{"formula": "TaNb3Ni16Al4", "sg": "P-43m", "xc": "DFT-PBEsol", "atomic volume [Å3/atom]": 12.1}
{"formula": "ZnAs2", "sg": "P43212", "xc": "r²SCAN+D3(BJ)-ATM", "atomic volume [Å3/atom]": 23.0, "lab value": "ZnAs2 (P21/c): volume = 23.29 Å³/atom (diffraction)"}
{"formula": "Pt3In", "sg": "C2/m", "case": "Sn incorporated on the In sublattice, 1 out of 8", "xc": "DFT-HSE06", "density of states N(E) averaged over approximately E_F ± 0.4 eV [states/eV per atom]": 0.393}
{"formula": "Ba4BO7", "sg": "P1", "case": "close pair", "xc": "DFT-r2SCAN", "energy of the pair relative to the two isolated defects [eV]": 4.901}
{"formula": "Mg2C3", "sg": "Pnnm", "case": "Mn incorporated on the Mg sublattice, 1 out of 16", "xc": "DFT (LDA)", "calculated largest spacing between adjacent energy levels near the Fermi level [eV]": 0.854, "calculated HOMO-LUMO gap [eV]": 0.854}
{"formula": "TiPtS4", "sg": "P-3m1", "case": "Rh incorporated on the Pt sublattice, 1 out of 6", "xc": "HSE06+D3(BJ)", "calculated HOMO-LUMO gap [eV]": 0.000}
{"formula": "VPd14Ga", "sg": "P4/mmm", "case": "neutral missing Pd atom (site 3 of 5), 32-atom supercell, referenced to the pure elements", "xc": "vdW-DF-cx", "remark": "doubtful: it includes the strain energy of another functional's geometry", "ΔE_f [eV]": 2.01}
{"formula": "La5Ir2Zn5(100)", "sg": "C2/m", "case": "17.2-Å-thick slab", "xc": "r²SCAN+D3(BJ)-ATM", "work function Φ [eV]": 2.61}
{"formula": "ZnInAlTe4", "sg": "I-4", "case": "Pb substituting for In, 1 in 8", "xc": "r²SCAN+rVV10", "remark": "doubtful: the moment doesn't fit the electron count, so bands are partly filled on this k-mesh", "total spin moment m_s of the cell [Bohr magnetons]": 0.750, "maximum atom-resolved spin moment [Bohr magnetons]": 0.089}
{"formula": "Mo2S3Se", "sg": "Pmc21", "case": "2D sheet, 1-layer", "xc": "r²SCAN+D3(BJ)", "energy of cleavage [J/m^2]": 0.45}
{"formula": "WNi2(10-10)", "sg": "P6/mmm", "case": "10.5-Å-thick slab", "xc": "DFT (LDA)", "remark": "doubtful: it includes the strain energy of another functional's geometry", "surface formation energy [J/m^2]": 3.26}
{"formula": "Zr4SeS3", "sg": "I4mm", "xc": "DFT-PBEsol", "calculated E_gap [eV]": 0.00}
{"formula": "Y4Ag4SeS3Te4", "sg": "Pm", "xc": "DFT-PBEsol", "aggregate compressional wave velocity V_P [km s⁻¹]": 3.822, "polycrystalline shear wave velocity [km s⁻¹]": 1.748, "Θ_D (elastic) [K]": 200.5}
{"formula": "Y5CuGa4(101)", "sg": "P4/mmm", "case": "13.7-Å-thick slab", "xc": "DFT-r2SCAN", "work function Φ [eV]": 3.58}
{"formula": "BaCa2P2(10-11)", "sg": "P-3m1", "case": "10.8-Å-thick slab", "xc": "DFT-PBEsol", "IP [eV]": 3.22}
{"formula": "RhAl3", "sg": "P42/mnm", "case": "neutral antisite Rh on the Al sublattice (8-fold site), 32-atom supercell, Rh-rich conditions", "xc": "DFT-PBEsol", "ΔE_f [eV]": -0.99}